Simulation summary

| compound | space group | system | theory | remark | volume [Å3/atom] | expt. |
|---|---|---|---|---|---|---|
| ScSi | Pnma | - | r2SCAN-L | - | 17.9 | - |
| orthorhombic Cd1 Cu2 Ge1 S2 Te2 | Fmm2 | - | DFT-PBEsol | - | 23.4 | - |
| B2 ScCu | Pm-3m | - | DFT-PBEsol | - | 16.6 | volume = 17.26 Å³/atom (diffraction) |
| orthorhombic Ge1 O6 Si2 | C222 | (001) in-plane biaxial strain of +1.6% | rigid-ion Morse (force field) | - | 15.1 | - |
| 2H-gallium(II) sulfide | - | at 1 gigapascals | rev-vdW-DF2 | - | 21.0 | GaS (P63/mmc) at ambient pressure: volume = 21.57 Å³/atom (diffraction) |
| rhombohedral Al3 Mg2 Rh1 | R-3m | at 20 gigapascals | PET-MAD-S 1.6 (machine-learned potential) | - | 14.1 | - |
| orthorhombic Al1 N1 Zr3 | Cmcm | - | r2SCAN+rVV10 | - | 17.4 | - |
| Pt2GeSi | Pmma | - | SevenNet-l3i5 (machine-learned potential) | - | 15.5 | - |
| monoclinic Lu2 S7 Si2 | C2/m | - | DFT (r2SCAN) | - | 23.6 | - |
| TaWIr6 | P-6m2 | +2% biaxial strain in the (0001) plane | DFT (r2SCAN) | - | 15.1 | - |
| rhombohedral Cr2 In1 O6 Ta1 | R3 | - | DFT (r2SCAN) | - | 11.5 | - |
| AlN | Fm-3m | - | CHGNet 0.3.0+D3(BJ) (machine-learned potential) | - | 8.1 | AlN (P63mc): volume = 10.43 Å³/atom (diffraction) |
| CrAl | Fd-3m | - | DFT-PBEsol | - | 12.7 | - |
| tetragonal Ge1 P4 Pb2 Si1 | I-4 | - | DFT (r2SCAN) | - | 23.2 | - |
| orthorhombic N2 Nb1 V1 | Pmm2 | - | DFT (r2SCAN) | - | 9.7 | - |
| Zr4SnC2Se | P-6m2 | -2.25% biaxial strain in the (0001) plane | DFT-PBEsol | - | 16.3 | - |
| monoclinic F1 N5 Y6 | C2/m | (001) in-plane biaxial strain of +2% | PET-MAD-S 1.6 (machine-learned potential) | - | 15.3 | - |
| orthorhombic Ca1 Co2 La1 Si4 | Amm2 | - | r2SCAN+rVV10 | - | 17.2 | - |
| tetragonal C1 Ca1 Ru1 | P4/nmm | at 4.5 gigapascals | PET-OMat-S (machine-learned potential) | - | 17.4 | - |
| monoclinic Cd1 Na6 Sn2 | C2/m | at 4 gigapascals | DFT (r2SCAN) | - | 24.5 | - |
| orthorhombic Si6 V1 W2 | Immm | at 16 gigapascals | rev-vdW-DF2 | - | 12.5 | - |
| Ba2HfO4 | I4/mmm | - | rSCAN | - | 16.5 | - |
| tetragonal iron tetrafluoride (FeF4) | I-42m | - | rVV10 | doubtful: two programs disagree under rVV10 | 13.3 | - |
| Sc6C3N2 | R-3m | - | hybrid DFT (HSE06) | - | 15.3 | - |